Calculations on CsKLi2S2 (P4mm) with TASK yield a hole eff. mass (directional harmonic avg.) of 1.316 m0.
Calculations on BrInO₄P₂ (P4/mmm) with PBEsol (remark: without LO-TO splitting) yield an ω_max(Γ) of 589 cm⁻¹.
Calculations on AlO₄V (F-43m) with PBEsol+U yield a Hill shear modulus of 22.94 GPa, a Young's modulus E in the Hill approximation of 63.89 GPa, a c11 of 118.0 GPa, a c12 of 89.72 GPa and a c44 of 31.73 GPa.
With HSE06+D3(BJ), we obtain for Cl₂PRh (P3m1) a theoretical band-gap energy of 2.98 eV.
With r2SCAN+rVV10, we obtain for monoclinic O₃Sc₂ (uniaxial [001] strain of +1.5%) a V/N of 11.1 Å3/atom. As measured, unstrained O3Sc2 (Ia-3) has a volume of 11.89 Å³/atom (296 K, diffraction).
With PBEsol, we obtain for MgMoZr₂ (P4/mmm) (remark: without LO-TO splitting) an ω_max(Γ) of 255 cm⁻¹.
Calculations on β′-MoO3 (P21/c) (+4.5% shear strain between [010] and [001]) with PBEsol yield a theoretical lowest direct band-gap energy E_dir of 1.404 eV. As measured, MoO3 (orthorhombic alpha-MoO3, Pnma) has a smallest direct gap of 3.2 eV (nanostructure, diffuse reflectance spectroscopy).
Calculations on GeO₄Zr (Cmmm) ((010) biaxial strain, ε_∥ = -2.25%, ε_⊥ = 0) with rigid-ion Morse (force field) yield a total energy per atom referenced to zero strain of 29.26 meV/atom and an average of the two in-plane principal stresses (tension taken as positive) of -20.05 GPa.
With r²SCAN, we obtain for ordered Sc₀.₆In₀.₂Al₀.₂N (R3m) an electron effective mass m* of 0.50 m0.
With PBEsol on HSE06 bands+SOC, we obtain for AlInMgO₄ (R3m) (uniaxial [0001] strain of +1%) a directionally averaged electron mobility at 300 K of 213.8 cm²/Vs, a longitudinal electron mobility (parallel to stress, 300 K) of 162.2 cm²/Vs and an electron mobility μ_e at 300 K averaged over directions normal to the stress axis of 239.6 cm²/Vs.
Calculations on SiY₂Zn (Amm2) with PBEsol yield a VRH Poisson's ratio of 0.234, an isotropic aggregate V_P of 5.355 km s⁻¹, a transverse wave speed c_T in a polycrystalline solid of 3.155 km s⁻¹ and a θ_D from the mean sound velocity of 370.6 K.
Calculations on BrNTi (R-3m) with SCAN+rVV10 yield a theoretical lowest direct band-gap energy E_dir of 1.480 eV.
With r²SCAN, we obtain for 3C-CSi (F-43m) (shear strain of +1.5% between the [110] and [001] directions) a total energy per atom referenced to zero strain of 1.894 meV/atom and a τ_shear of 3.916 GPa.
Calculations on Cu₂MnNi (I-4m2) with MACE-MPA-0 (machine-learned potential) yield a V/N of 12.2 Å3/atom.
Calculations on laitakarite (Bi₄Se₃) (R-3m) ((0001) biaxial strain, ε = +3%) with HSE06+D3(BJ) yield a theoretical band-gap energy of 0.00 eV.
With TM, we obtain for Al₆Cu₂Pt₃Ru (I4mm) a mean density of states in a window of roughly ±0.4 eV centred on E_F of 0.325 states/eV per atom.
Calculations on D022 Pd₃V ((001) biaxial strain, ε = -2%) with PBEsol yield a mean density of states in a window of roughly ±0.2 eV centred on E_F of 0.822 states/eV per atom, a mean magnitude of the group velocity on the Fermi surface of 3.126 10⁵ m/s, a spin polarization near the Fermi level of 19.44 %, a largest atomic spin magnetic moment of 0.362 Bohr magnetons, a total energy per atom referenced to zero strain of 10.05 meV/atom and an average of the two in-plane principal stresses (tension taken as positive) of -5.812 GPa.
With PBEsol, we obtain for HfPdCuSi2 (I-4m2) a ΔE_f of -0.65 eV/atom.
With rVV10, we obtain for S₅SeW₂Zr (Cm) ((001) biaxial strain, ε = +0.75%) a total energy per atom referenced to zero strain of 0.808 meV/atom and an average of the two in-plane principal stresses (tension taken as positive) of 0.826 GPa.
Calculations on AcAg₂BS₄ (I222) (uniaxial [100] strain of -1.2%) with HSE06 yield a theoretical band-gap energy of 1.54 eV.
Calculations on At₂Cl₂Cs₂Pb (I4/mmm) with HSE12s (remark: without LO-TO splitting) yield an ω_max(Γ) of 99 cm⁻¹.
Calculations on Cu₂Pt₃ (P-3m1) with AM05 yield a mean density of states in a window of roughly ±0.2 eV centred on E_F of 0.826 states/eV per atom.
With SCAN+rVV10, we obtain for A15 Nb₃Pt a mean density of states in a window of roughly ±0.4 eV centred on E_F of 1.017 states/eV per atom.
Calculations on Pb7STe6 (R-3m) with SG4 yield a theoretical lowest direct band-gap energy E_dir of 0.615 eV.